First-principles data

r2SCAN meta-GGA gives zinc on the iron site in FeCo$_3$PtNi$_3$ (R-3m) (1/4 substitution) a density of states within about 0.4 eV of the Fermi level of 0.884 states/eV per atom, a spin polarisation near the Fermi level of -70.05 %, a net spin moment of the cell of 40.97 μB and a largest spin moment on one atom of 3.125 μB.
PET-OMAD-S (machine-learned potential) predicts that NaAg5As2S8 (Pm) has an energy of formation of -0.19 eV/atom.
HSE06 hybrid DFT predicts that chlorine on the oxygen site (site 3 of 4) in Ag$_2$CuAsO$_4$ (P1) (1/16 substitution) has a theoretical gap between filled and empty levels of 1.530 eV, a net spin moment of the cell of 1 μB and a largest spin moment on one atom of 0.771 μB.
HSE06 hybrid DFT gives a neutral Sr-on-Mg antisite (next to 8 Mg, 2 Sr and 2 Zn) in SrMg4Zn (Pmma) (24-atom cell, from the pure elements) (remark: doubtful: it includes the strain energy of another functional's geometry) a defect formation energy of 0.76 eV.
DFT (PBEsol) predicts that neutral antisite nickel on the gallium sublattice (site 1 of 4) in Ce$_2$NiGa$_{10}$ (I4/mmm) (26 atoms per supercell, pure elements as reference) has a defect formation energy of -0.73 eV.
PET-OMat-S (machine-learned potential) gives TiRu$_2$NiAl$_2$ (P4mm) a volume of 13.6 Å³/atom.
HSE06 hybrid DFT predicts that a (100)-oriented Hf$_2$Rh$_2$In surface (P4/mbm) (thickness t = 7.5 Å) has a work function of 3.81 eV.
DFT-LDA predicts that Sc$_4$Ag$_2$CuAl (R-3m) has a density of states within about 0.2 eV of the Fermi level of 0.912 states/eV per atom.
DFT (PBEsol) predicts that a (010)-oriented Fe$_2$Pt$_2$PdNi surface (Cm) (thickness t = 3.8 Å) has a net moment of 1.40 μB/atom.
SevenNet-0 (machine-learned potential) gives neutral antisite barium on the calcium sublattice in ordered Ba$_{0.875}$Ca$_{0.125}$ (Fm-3m) (32-atom simulation cell, Ba-rich chemical potentials) a defect formation energy of -0.36 eV.
r2SCAN+D3(BJ)-ATM gives the (001) surface of Ti2IrRh (Cmcm) (8.5 Å film) (remark: doubtful: it includes the strain energy of another functional's geometry) a surface energy of 2.58 J/m2.
LDA (VWN) gives rock-salt uranium nitride a theoretical band gap of 0.00 eV. Experiment gives it a band gap of 0 eV (a metal, no gap).